At the DFT (r2SCAN) level, C1 O2 Zr6 (P-31m, no. 162) shows a magnetic moment of 0.0 μB per atom.
According to PET-OMAD, anharmonic (SCPH), static frequency at 300 K, on a structure that the potential relaxed and DFT didn't, Ba1 Mg1 Si1 (P4/nmm, no. 129) (temperature: 300) has a static frequency of the lowest optical mode at Γ at 300 K by SCPH in a learned potential of 72 cm⁻¹.
At the DFT (r2SCAN) level, CuIn2S3Cl (R-3m) shows a formation energy of -0.8 eV per atom.
At the r2SCAN+rVV10 level, CrB-type HfAl (Cmcm, no. 63) (wavelength: 633, thickness: 10) shows a least plasma energy over polarisations of 3.56 eV, a reflectance at 633 nm of 49 %, a plasmonic quality −ε1/ε2 at 633 nm of 0.00, a lightness L* of 75, a redness a* of 0.00 and a yellowness b* of 2.
At the hybrid DFT (HSE06) level, PbTeO3 (R3c) shows a theoretical least direct gap of 2.85 eV.
At the r2SCAN, from the Fermi surface level, ZrMnAs (F-43m) shows a mean plasma frequency of 1.81 eV.
At the hybrid DFT (HSE06) level, Hf(BO3)F (Pmma) (remark: without LO-TO splitting) shows a highest zone-center phonon of 1457 cm⁻¹.
According to r2SCAN+D4, copper(I) iodide (CuI) (P3m1, no. 156) has a density-of-states mass of the electrons of 0.26 mₑ, an electrons' least distance to the next band, among the states near their edge of 0.64 eV, an electron mass in the lightest direction of 0.19 mₑ, an electron mass in the heaviest direction of 0.31 mₑ, an electrons' distance to the next band at their edge of 1.02 eV and a density-of-states mass of the holes of 3.64 mₑ. Experimentally, CuI (F-43m) has an electron mass of 0.3 m_e (quoted handbook value).